Calculated properties

crystal	space group	system	functional	remark	result	experimental value
Ag₂CuAl₂ intermetallic	Immm, #71	-1% biaxial strain in the (001) plane	EAM (force field)	doubtful: it relaxed to a cell whose proportions differ from the given one's by over 8%	E_strain 1.862 meV atom⁻¹; mean in-plane stress σ_∥ (positive = tensile) -1.871 GPa	-
Mg₁₀GeBi	C2, #5	at 1.5 GPa	r²SCAN+D3(BJ)	-	D(E) averaged from about 0.4 eV below to about 0.4 eV above E_F 0.412 states/eV per atom	-
W₂CuAl₅ intermetallic	P4/mmm, #123	+0.8% uniaxial strain along [100]	SevenNet-l3i5 (machine-learned potential)	-	E_strain -0.079 meV atom⁻¹; axial stress under uniaxial loading (tensile positive) -0.210 GPa	-
HfZrO₄ (hafnium zirconate)	Cmmm, #65	+1% uniaxial strain along [100]	DFT-PBEsol	-	first-shell Hf bond distance (max.) 2.092 Å; average Poisson strain -0.136 %	-
Sn₂Pb₂RbCsO₇	P3, #143	+1% uniaxial strain along [1-100]	PET-MAD-S 1.6 (machine-learned potential)	-	E_strain 0.221 meV atom⁻¹; axial stress under uniaxial loading (tensile positive) 0.591 GPa	-
ferroelectric lithium metaniobate	-	+3% biaxial strain in the (11-20) plane	DFT-PBEsol	-	(112̄0) out-of-plane strain -1.815 %	-
Ti₂ZrGeO₈	P2, #3	+1.5% uniaxial strain along [010]	rigid-ion Morse (force field)	-	atomic volume 11.9 Å3/atom	-
ZrAu₂ intermetallic	I4/mmm, #139	-	PET-OMat-S (machine-learned potential)	-	lowest optical phonon frequency at Γ (imaginary shown as negative) 95.79 cm-1	-
rock-salt ZrN	Fm-3m	+1.5% biaxial strain in the (110) plane	DFT-PBEsol	-	D(E) averaged from about 0.2 eV below to about 0.2 eV above E_F 0.333 states/eV per atom; mean Fermi speed 10.02 10⁵ m/s; E_strain 8.526 meV atom⁻¹; mean in-plane stress σ_∥ (positive = tensile) 7.418 GPa	-
TiNbCAl	R3m, #160	on the lattice of TiNbCSi	DFT-PBE	-	D(E) averaged from about 0.2 eV below to about 0.2 eV above E_F 0.353 states/eV per atom; mean Fermi speed 3.324 10⁵ m/s	-
niobium tungsten molybdenum sulfide (NbWMo₂S₈)	Pmm2, #25	+1.6% uniaxial strain along [100]	rev-vdW-DF2	-	unit-cell parameter a 3.263 Å; lattice parameter b 12.14 Å; unit-cell edge length c 5.543 Å; volumetric mass density 5.482 g/cm^3; average nearest-neighbor distance 2.419 Å; d_min(Nb–first shell) 2.450 Å	-
titanium vanadium oxide (TiVO₄)	Cmmm, #65	-2% uniaxial strain along [010]	DFT-PBE	-	calculated energy gap 0.00 eV	-
CdAl₂Se₄ (cadmium aluminum selenide)	Fd3̄m, #227	on the lattice of CdCr2Se4	DFT-PBE	-	stiffness matrix element C44 43.15 GPa; Poisson's ratio (Hill) 0.337; longitudinal wave speed c_L in a polycrystal 4.618 km s⁻¹; speed of sound (shear waves, polycrystal) 2.291 km s⁻¹; Debye temperature derived from elastic moduli 269.6 K	-
Zn₇S₄Se₃	R3m, #160	R3m order with 43% unlike pairs	Stillinger-Weber (force field)	-	atomic volume 21.2 Å3/atom	-
beta-trisilicon tetranitride	-	-1.6% biaxial strain in the (10-10) plane	MACE-MPA-0 (machine-learned potential)	-	E_strain 8.310 meV atom⁻¹; mean in-plane stress σ_∥ (positive = tensile) -8.044 GPa	-
CuPt-ordered AlGaAs₂	-	-	DFT-r2SCAN	-	lowest optical phonon frequency at Γ (imaginary shown as negative) 70.85 cm-1	-
Ga₄SeS₃	P3m1, #156	-2.4% biaxial strain in the (0001) plane	PBE+D3(BJ)	-	atomic volume 21.4 Å3/atom	-
dolomite-type MgCdC2O6	R-3	+1.8% shear strain between [1-100] and [0001]	WC	doubtful	effective mass of electrons 0.91 m_0	-
CuZnAs	F-43m	+2% biaxial strain in the (001) plane, other dimensions held	DFT-PBE	-	D(E) averaged from about 0.2 eV below to about 0.2 eV above E_F 0.124 states/eV per atom; E_strain 7.902 meV atom⁻¹; mean in-plane stress σ_∥ (positive = tensile) 3.248 GPa	-
tetradymite-type Sb₂SeTe₂	R3̄m, #166	+2.25% biaxial strain in the (0001) plane	MACE-MPA-0+D3(BJ) (machine-learned potential)	-	atomic volume 30.1 Å3/atom	unstrained Sb2SeTe2 (R-3m): volume 30.32 Å³/atom (302 K, diffraction)
rock salt cadmium(II) sulfide	Fm3̄m, #225	-	DFT-r2SCAN	-	Poisson's ratio (Hill) 0.304; longitudinal wave speed c_L in a polycrystal 4.739 km s⁻¹; speed of sound (shear waves, polycrystal) 2.513 km s⁻¹; Debye temperature derived from elastic moduli 306.0 K	CdS (P63mc): Poisson's ratio 0.38, transverse speed of sound 1.76 km/s; CdS (hexagonal, P63mc): Debye temperature 215 K; CdS (hexagonal, point group 6mm, P63mc): longitudinal speed of sound 4500 m/s (single crystal, extensional mode)
SnSi₄Ge₁₁	Pm, #6	+2% biaxial strain in the (010) plane	DFT-r2SCAN	-	first-shell Si bond distance (max.) 2.594 Å; (010) out-of-plane strain -0.752 %	-
Ni₃Cu₃Sn₂ intermetallic	R3̄m, #166	-	DFT-PBE	-	unit-cell parameter a 4.250 Å; unit-cell edge length c 21.10 Å; volumetric mass density 9.117 g/cm^3; average nearest-neighbor distance 2.590 Å	-
zirconium titanium tantalum silicide (Zr₂TiTaSi₄)	Pmm2, #25	-	DFT (LDA)	-	E_f -0.56 eV atom⁻¹	-
GaAlIn₂Se₂Te₂	-	2D sheet	SCAN	-	effective mass of electrons 0.20 m_0	-
cesium rubidium chloride (CsRbCl₈)	Pc, #7	+0.75% biaxial strain in the (100) plane	DFT-PBE	doubtful	unit-cell edge length c 10.41 Å; first-shell Cs bond distance (max.) 4.400 Å	-
GaSb (gallium(III) antimonide)	I4̄m2, #119	-2.25% uniaxial strain along [110], other dimensions held	PET-MAD-S 1.6 (machine-learned potential)	without LO-TO splitting	highest optical phonon frequency at Γ 155 cm-1	unstrained GaSb (zinc blende, F-43m): highest zone-centre phonon 225.6 cm⁻¹ (Raman scattering)
NbGe₂ (niobium digermanide)	I4/mmm, #139	at 9 GPa	WC	-	D(E) averaged from about 0.2 eV below to about 0.2 eV above E_F 0.289 states/eV per atom; mean Fermi speed 7.259 10⁵ m/s	-
In₂CS	P3m1, #156	-1% biaxial strain in the (0001) plane	r²SCAN+D3(BJ)	-	calculated energy gap 0.00 eV	-
Ta₂Hf₃Se₈Te₂	P3m1, #156	at 1.5 GPa	PBE+D3(BJ)	-	D(E) averaged from about 0.4 eV below to about 0.4 eV above E_F 0.387 states/eV per atom	-
SnGe5Se6	Pm	+1% biaxial strain in the (001) plane	DFT-PBEsol	-	atomic volume 23.2 Å3/atom	-
Al₇N₂P₃As₂	Cm, #8	-	SevenNet-0 (machine-learned potential)	-	Hill shear modulus 34.20 GPa; aggregate Young's modulus Y (VRH) 91.72 GPa	-